Calculated properties

| compound | symmetry | system | observed | method | remark | result |
|---|---|---|---|---|---|---|
| cubic NaK2Sb | F-43m, #216 | - | - | PBEsol | without LO-TO splitting | top zone-centre optical mode 133 cm-1 |
| ScInN2 | P3m1 | -3% uniaxial strain along [1-100] | - | LDA | - | total energy per atom referenced to zero strain 5.449 meV/atom; axial stress under uniaxial loading (tensile positive) -3.882 GPa |
| rhombohedral Al2GaBP4 | R3m, #160 | - | - | optB86b-vdW | - | calculated VBM–CBM gap 1.05 eV |
| monoclinic AlWO4 | C2/m, #12 | - | volume 9.78 Å³/atom (diffraction) | PET-MAD-S 1.6 (machine-learned potential) | - | mean atomic volume 9.9 Å³ per atom |
| Sc2FeCuCo4C2 | I4/mmm | - | - | PBEsol | doubtful: the cell and its end members may not have kept one structure | enthalpy of mixing ΔH_mix from the P4/mmm end members ScFeCo2C and ScCuCo2C -5.960 meV/atom |
| HfZr2Cu | P4/mmm | -0.8% biaxial strain in the (001) plane | - | LDA | - | minimum optical phonon frequency ω_min at the Γ point (imaginary modes negative) 92.09 cm-1 |
| trigonal NbHfN2 | P-3m1, #164 | - | - | r2SCAN | - | ρph(300 K) in the ab plane 66.38 μΩ-cm; phonon-limited electrical resistivity ρc at 300 K 62.97 μΩ-cm; EPC constant λ 0.359; mean free path of electrons at 300 K 5.013 nm |
| tetragonal ordered Cs2Se0.5Te0.5 | P4/mmm, #123 | - | - | PBEsol | - | elastic stiffness coefficient c33 21.18 GPa; elastic stiffness coefficient c44 4.09 GPa; νH 0.329; vL (polycrystal) 2.192 km s⁻¹; isotropic aggregate VS 1.107 km s⁻¹; Debye temperature ΘD from the average sound velocity 98.92 K |
| trigonal Zr2HfSe3Te3 | P3m1, #156 | at 3 GPa | - | MS-PBEl | - | electronic density of states near the Fermi level (within about 0.2 eV) 0.249 states/eV per atom |
| tetragonal ZnNbSc2 | P4/mmm, #123 | - | - | optB86b-vdW | - | electronic density of states near the Fermi level (within about 0.2 eV) 0.964 states/eV per atom; Fermi-surface average of vF 2.745 10⁵ m/s |
| Ga4PAs2Sb | I-4 | -2% uniaxial strain along [110] | - | GFN1-xTB (tight binding) | without LO-TO splitting | top zone-centre optical mode 302 cm-1 |
| BaSrIn4O8 | P-31m | - | - | r2SCAN | - | formation energy per atom -2.02 eV per atom |
| cubic CoTi2Ge | F-43m, #216 | - | - | LDA | - | mean atomic volume 13.2 Å³ per atom |
| tetragonal rutile SnO2 | - | +3% biaxial strain in the (100) plane, other dimensions held | - | r2SCAN | - | minimum optical phonon frequency ω_min at the Γ point (imaginary modes negative) 145.9 cm-1 |
| rhombohedral TlRbS | R3m, #160 | - | - | HSE06 | - | calculated VBM–CBM gap 2.11 eV |
| tetragonal ScBiO2S | P4mm, #99 | - | - | r2SCAN+D3(BJ) | without LO-TO splitting | top zone-centre optical mode 546 cm-1 |